Computed values

crystal  symmetry  system  method  remark  result  measured
ordered In₀.₇₅Ga₀.₂₅Se₀.₇₅S₀.₂₅  No. 8  at a pressure of 2 GPa  r2SCAN0  -  calculated electronic band gap 2.19 eV  -
B1 InAs  -  (001) biaxial strain, ε∥ = +2%, ε⊥ = 0  r2SCAN meta-GGA  without LO-TO splitting  highest Γ-point phonon frequency 121 1/cm  unstrained InAs (zinc blende, F-43m): highest zone-centre phonon 217.3 cm⁻¹ (300 K, Raman)
ordered Mg₀.₂Cd₀.₆Zn₀.₂Te  No. 160  -  DFT (PBEsol)  -  elastic Debye temperature θD 171.8 K  -
Fe₂Ni₃Co  No. 10  -  HSE06 hybrid DFT  doubtful: the cell isn't fully relaxed  enthalpy of formation -0.20 eV/atom  -
AlGa₂La₂As₅  No. 119  -  HSE06 hybrid DFT  -  V/N 28.9 Å³ per atom  -
Cu₂YLaS₄  No. 164  +0.75% equibiaxial strain in (11-20)  r2SCAN meta-GGA  -  V/N 27.7 Å³ per atom  -
SnAl₃La₂  No. 25  -  DFT (PBEsol)  -  density of states within about 0.2 eV of the Fermi energy 0.423 states/eV per atom; unscreened plasma energy averaged over polarisation directions 3.187 eV; orientation-averaged ρλ product 23.64 10⁻¹⁶ Ω m²  -
ordered Ba₀.₂Sr₀.₈Te  No. 12  -  r2SCAN meta-GGA  -  V/N 38.9 Å³ per atom  -
NbAu3  P4/nmm  -  r2SCAN meta-GGA  -  lowest optical-branch frequency at the BZ center (negative for an imaginary mode) -52.66 1/cm  -
Ga₃BAsSb₂P  No. 6  -  PET-OMAD-S (machine-learned potential)  -  enthalpy of formation -0.03 eV/atom  -
YTiBr2Cl4  P1  -  rVV10  -  enthalpy of formation -2.04 eV/atom  -
VHf₃CN₂  No. 107  -  HSE06 hybrid DFT  -  enthalpy of formation -1.10 eV/atom  -
NbRh2  Cmmm  -  HSE06 hybrid DFT  -  density of states within about 0.2 eV of the Fermi energy 0.419 states/eV per atom; polycrystalline shear modulus in the Voigt-Reuss-Hill approximation 104.0 GPa; Hill Young's modulus EH 276.3 GPa; VRH Poisson's ratio 0.329; polycrystalline longitudinal elastic wave velocity vl 6.022 km s⁻¹; polycrystalline transverse sound velocity 3.039 km s⁻¹  -
gamma-In₂S₃  No. 164  -  HSE06 hybrid DFT  -  calculated lowest direct bandgap 1.986 eV  In2S3 (β, tetragonal, spinel type, I41/amd): smallest direct gap 2.03 eV
ordered AlTe₀.₅Se₀.₅  No. 5  -  HSE06 hybrid DFT  -  V/N 22.4 Å³ per atom  -
VYSe₄  No. 88  -  PBEsol+U  -  V/N 24.2 Å³ per atom  -
CuSrLiF₆  No. 149  -  HISS  -  net magnetic moment μ 0.22 μ_B/atom  -
TlRbGe₂Cl₆  No. 146  -  HSE06 hybrid DFT  -  K0 3 GPa  -
Ga₂CuAsS₂  No. 119  -  rSCAN  doubtful: it includes the strain energy of another functional's geometry  enthalpy of formation -0.60 eV/atom  -
Na2AgAuSe2  P-6m2  -  HSE06 hybrid DFT  without LO-TO splitting  highest Γ-point phonon frequency 182 1/cm  -
SrMg2H6  P-31m  -  optPBE-vdW  doubtful  mh* (harmonic average over directions) 0.980 m₀  -
black P  Cmce  -2.25% uniaxial strain along [100]  HSE06+D3(BJ)  -  lowest optical-branch frequency at the BZ center (negative for an imaginary mode) 91.41 1/cm  -
Heusler AlCo₂Ti  No. 225  +2.4% equibiaxial strain in (001)  BLYP  -  V/N 13.1 Å³ per atom  -
rock-salt CaSe  -  -  DFT (PBEsol)  -  K0 52 GPa  bulk modulus 49 GPa (NaCl type, mean cation polyhedral modulus, equals crystal's by symmetry)
AlNiMnTi  No. 216  -  OFR2  -  enthalpy of formation -0.47 eV/atom  -
CuBC4N4  P-43m  -2.4% biaxial strain in the (001) plane  DFT (PBEsol)  -  strain energy Es 1.484 meV atom⁻¹; half-trace of the in-plane stress tensor (compression negative) -0.624 GPa  -
LiO  No. 189  +3% strain along the [1-100] axis, no transverse cell relaxation  HSE06 hybrid DFT  -  calculated lowest direct bandgap 5.106 eV  unstrained LiO (P63/mmc): optical gap 3.0 eV (powder, 295 K, UV/Vis diffuse reflectance)
Ta₂AgLiS₆  No. 146  -  DFT (PBEsol)  doubtful: the cell is unstable against strain in DFT  elastic stiffness constant C11 77.84 GPa; elastic stiffness constant C12 59.28 GPa; elastic stiffness constant C13 43.78 GPa; elastic stiffness constant C33 104.6 GPa; elastic stiffness constant C44 -1.01 GPa  -
Au₂Pd₃Sr  No. 191  -  PET-OMat-S (machine-learned potential)  -  V/N 20.2 Å³ per atom  -
PbSrBr₂Cl₂  No. 115  -  r2SCAN meta-GGA  -  direction-averaged optical dielectric constant 3.741; directionally averaged long-wavelength refractive index 1.934; refractive index difference ne − no -0.054  -
GaZr₄SiC₂  No. 187  -  HSE06 hybrid DFT  -  elastic stiffness constant C33 267.7 GPa; elastic stiffness constant C44 109.4 GPa; VRH Poisson's ratio 0.219; polycrystalline longitudinal elastic wave velocity vl 6.844 km s⁻¹; polycrystalline transverse sound velocity 4.106 km s⁻¹; elastic Debye temperature θD 531.8 K  -
Zr2TaSi6  C222  -  r2SCAN meta-GGA  -  λ 0.306; electronic mean free path at T = 300 K 12.37 nm  -